TiPtNiZn(100) surface (space group I-4m2, No. 119), 5.7-Å-thick slab | HSE06 | WF: 4.22 eV
Pb4Sn4S4TeSe3 (space group Cm) | HSE06 (remark: doubtful: the cells may differ in a second way, such as a distortion that only some of them made, so their differences needn't come from the stated change) | calculated bandgap: 0.53 eV
beta-MgMoO4, point defect Ta_Mg (site 2 of 2), 1 of 4 replaced | BLYP (remark: doubtful: the moment doesn't fit the electron count, so bands are partly filled on this k-mesh) | calculated largest gap near EF: 2.821 eV | calculated energy separation between the highest filled and lowest empty states: 0.000 eV [observed: undoped MgMoO4 (C2/m): band gap = 4.97 eV (single crystal, optical absorption edge)]
Cd4Zn2Se5Te (space group Cm) | r2SCAN | effective mass of electrons: 0.10 m₀
TlHgAsS3 (space group Cmce), Cd substituting for Tl, 25% Cd | HSE06 | calculated largest gap near EF: 0.268 eV | calculated energy separation between the highest filled and lowest empty states: 0.000 eV
trirutile-type MgBi2O6, point defect Na_Bi, 1 of 8 replaced | r2SCAN | calculated energy separation between the highest filled and lowest empty states: 0.000 eV
Pb5Sn2Se7(001) surface (space group C2/m, No. 12), 9.5-Å-thick slab | LDA | VBM depth below vacuum: 4.77 eV
Mg2NiO4 (space group Cmmm) | PBEsol+SOC | calculated bandgap: 1.13 eV
Sc2SbTe (space group R-3m), (11-20) surface, 6.2 Å film | HISS | average DOS within approximately ±0.2 eV of the Fermi level: 0.346 states/eV per atom
Ti4Ru5Sn(101) surface (space group P4/mmm, No. 123), 9.0-Å-thick slab | LDA | WF: 4.01 eV
MgSc6Ir5 (space group C2/m), Rh substituting for Ir (site 1 of 3), 1 in 10 | BEEF-vdW (remark: doubtful: it includes the strain energy of another functional's geometry) | substitution energy: 0.19 eV
YScAu2Ga2(11-20) surface (space group P-3m1, No. 164), 4.4-Å-thick slab | r2SCAN | average DOS within approximately ±0.2 eV of the Fermi level: 0.840 states/eV per atom
ScPtZn (space group Cmcm, No. 63), point defect Zn_i[0], supercell size: 36 atoms | r2SCAN | largest atomic shift in the host crystal: 1.120 Å
NaAgF2(100) surface (space group C2/m, No. 12), 5.4-Å-thick slab | HSE06 | mean nearest-neighbour distance: 2.086 Å | slab thickness d between the centres of the outermost atoms: 3.641 Å | minimum atomic pair distance r_min: 2.038 Å
BaMo2F8(010) surface (space group Immm, No. 71), 12.5-Å-thick slab | HSEsol (remark: not the ground state) | magnetic moment: 0.55 Bohr magnetons per atom
BaMg2Ag4Zn(11-20) surface (space group R-3m, No. 166), 6.9-Å-thick slab | r2SCAN | WF: 3.28 eV